First-principles data

Within GGA-PBEsol, CoPd2In3 (P-3m1) is found to have a density of 10.40 g/cm³ and a states at Fermi level of 0.61 per eV per atom.
Ba2NiRuTe6 (P2_12_12) was studied in r²SCAN, where its magnetic moment equals 0.00 μB per atom.
Cd2PF (I4_1/amd) was studied in HSE, where its calculated least direct gap equals 2.03 eV.
Within HSE06+D3, Te2SO7 (Pmn2_1) is found to have a volume of 14.1 Å³ per atom. Measurements on Te2SO7 (Pmn21) find a volume of 14.33 Å³/atom (diffraction).
Within r²SCAN+rVV10, SrY2Te4 (C2/m) is found to have a formation energy of -1.78 eV per atom.
Within r²SCAN+U, KCuO2 (potassium cuprate(III)) (Fd-3m) is found to have a largest atomic moment of 0.84 μB, a magnetisation of 0.48 T and a lead of parallel spins over the best other order of 42 meV per magnetic atom.
Within r²SCAN+U+rVV10, NiFe2Cl6 (P-3m1) is found to have a volume of 21.0 Å³ per atom.
Within r²SCAN, In2Ta2O5 (Amm2) is found to have a formation energy of -2.37 eV per atom.